rhombohedral BiGeTe₃ [R3̄, #148] / HSE06 hybrid DFT / computed min. direct gap 0.83 eV / computed band gap with SOC 0.16 eV
Pt7SnSi2 [I4/mmm], (001) surface, sites: 1 / RPA, on RPBE's structures / carbon adsorption energy in the random phase approximation 1.35 eV / oxygen adsorption energy in the random phase approximation 0.99 eV / RPA adsorption energy of C relative to that of O 0.37 eV
tetragonal Pt₂MnTa [I4/mmm, #139], (102) surface plane / r2SCAN meta-GGA / work function φ 4.09 eV
MgZnTe2 [Pmn21] / r2SCAN+rVV10 / density 4.67 g/cm^3 / formation energy with respect to competing phases 15 meV atom⁻¹ / atomisation energy per atom 2.89 eV/atom
tetragonal Al₂Co₅Mn [P4/mmm, #123] / r2SCAN meta-GGA / mean E_vac for a set of vacancies 1.57 eV
MnGa7Al24N32 [Cm] / r2SCAN meta-GGA (remark: the magnetic order is undecided) / net magnetization 0.06 Bohr magnetons per atom
trigonal W₅CaB₁₈ [P3m1, #156] / r2SCAN meta-GGA / average volume per atom 9.6 Å3/atom
InAsSe [Pnma] / r2SCAN+rVV10 / formation energy from the elements -0.44 eV/atom
rhombohedral barium stannate (BaSnO₃) [R3̄, #148] / r2SCAN meta-GGA / clamped-ion permittivity ε∞ computed with the r2SCAN functional 3.75; vs measured: BaSnO3 (cubic perovskite, Pm-3m): electronic permittivity 3.3 (single crystal)
2H delafossite silver indium oxide / r2SCAN meta-GGA / incompressibility 127 GPa
orthorhombic Sn₄Mn₄La₃ [Immm, #71] / r2SCAN meta-GGA / incompressibility 66 GPa
Cu3Au2 [P4/m] / r2SCAN meta-GGA / formation energy from the elements -0.04 eV/atom
rhombohedral NbInO₃ [R3m, #160] / HSE06 hybrid DFT / computed min. direct gap 1.51 eV / computed band gap with SOC 1.26 eV
rhombohedral Au₂Sr₃ [R3̄, #148] / r2SCAN+rVV10 / average volume per atom 32.5 Å3/atom; vs measured: volume 32.59 Å³/atom (diffraction)
tetragonal In₃Pd₄Ti [I4/mmm, #139] / r2SCAN meta-GGA / average volume per atom 16.9 Å3/atom
orthorhombic copper germanium sulfide (Cu₂GeS₃) [Imm2, #44] / r2SCAN meta-GGA / average volume per atom 18.3 Å3/atom
Mg3MoO6 [R3] / a search for hops corrected in HSE06 (with a learned potential, which alone relaxed some or all structures) / HSE06 migration energy for vacancy-mediated O diffusion along the most favorable pathway 1.51 eV
monoclinic LiWMoO₁₁P₂ [Cm, #8] / r2SCAN+U / formation energy from the elements -2.34 eV/atom
trigonal ordered Ge₀.₅Si₀.₅O₂ [P3₁21, #152] / HSE06 hybrid DFT / computed min. direct gap 6.59 eV / density 3.39 g/cm^3 / formation energy with respect to competing phases 21 meV atom⁻¹
monoclinic AlZr₂Ge [P2₁/m, #11] / r2SCAN meta-GGA / density 6.08 g/cm^3 / formation energy with respect to competing phases 23 meV atom⁻¹ / atomisation energy per atom 5.47 eV/atom / density of states at the Fermi energy 0.44 per eV per atom
tetragonal GaAu₆Cu₂ [P4₂/mnm, #136] / r2SCAN meta-GGA / elastic shear modulus 25 GPa / Young's modulus 71 GPa
monoclinic Ga₇PdFe₈Te₈O₄₈ [C2, #5] / HSE06 hybrid DFT / average volume per atom 10.6 Å3/atom
cubic ordered Hg₀.₁₂₅Cd₀.₈₇₅Te [F4̄3m, #216] / r2SCAN+rVV10 / density 6.02 g/cm^3 / formation energy with respect to competing phases 2 meV atom⁻¹ / atomisation energy per atom 2.35 eV/atom
tetragonal InGd₃Si [I4/mcm, #140], neutral In vacancy (VIn) / r2SCAN meta-GGA / change in total supercell magnetisation on introducing a vacancy 1.26 Bohr magnetons